Simulation summary

Within PBEsol0, Al2Ga2P3As (Amm2) is found to have a calculated VBM–CBM gap of 2.64 eV.
Within GGA-PBEsol, the (112̄0) C₂MoSi surface (P6₃mc) (d_slab = 6.2 Å) is found to have an ionization potential of 4.82 eV.
Substitutional gallium on the zinc site (6-fold site) in AgZn₂ (P6₃/mmc) (with 4.17% gallium) was studied in r²SCAN (remark: doubtful: differences from other cells or methods may come from unequal k-meshes, smearings or other settings), where its lattice parameter a equals 5.058 Å, its unit-cell edge length c equals 8.182 Å, its mean distance between the dopant and its 6 nearest neighbours equals 2.565 Å and its per-atom volume change ΔV/V0 equals 0.640 %.
Within GGA-PBEsol, awaruite (FeNi₃) is found to have a magnetic moment of 1.17 Bohr magnetons per atom. In experiments on it, the saturation moment per atom is 1.22 μB (single crystal, 300 K, atomically ordered, volume magnetization).
P substituting for Se (next to 1 Cd and 3 Zn) in CdZnSSe (P3m1) (1 in 8) was studied in PBE+D3(BJ) (remark: doubtful: it includes the strain energy of another functional's geometry), where its ΔE_sub equals 1.77 eV.
the (001) titania-II surface (Pbcn) (d_slab = 9.8 Å) was studied in r²SCAN, where its calculated VBM–CBM gap equals 2.88 eV. As measured, TiO2 (Pbcn) has a band gap of 3.18 eV (powder, nanostructure, valence-loss EELS and UV-VIS diffuse reflectance).
The (110) surface of 3C-SiC (F-43m) (10.8 Å film, hydrogen-capped) was studied in DFT-LDA, where its E_vac − E_CBM equals 3.51 eV.
Substitutional gold on the zinc site in zinc-blende ZnSe (substituted fraction x = 1/16) was studied in DFT-LDA (remark: doubtful: it includes the strain energy of another functional's geometry), where its ΔE_sub equals 2.67 eV.
Within GGA-PBEsol, substitutional tin on the antimony site in ordered GaSb₀.₇₅P₀.₂₅ (P4̄3m) (with 16.7% tin) is found to have a lattice parameter a of 5.940 Å, a mean distance between the dopant and its 4 nearest neighbours of 2.599 Å and a per-atom volume change ΔV/V0 of -0.106 %.
the (110) rock-salt lead(II) selenide surface (d_slab = 11.0 Å) was studied in HSE, where its E_vac − E_CBM equals 4.19 eV. Experiment gives PbSe (Fm-3m) an electron affinity of 4.2 eV.
Within DFT-LDA, a (100) film of AgIn (about 7 Å thick (on the ordered crystal's own axes), with Ga for the outermost In) is found to have an electron work function of 4.51 eV.
A two-dimensional crystal of GaSSb₃Se₃Te₂ was studied in r2SCAN+D3(BJ) (remark: doubtful), where its E_vac − E_CBM equals 4.53 eV.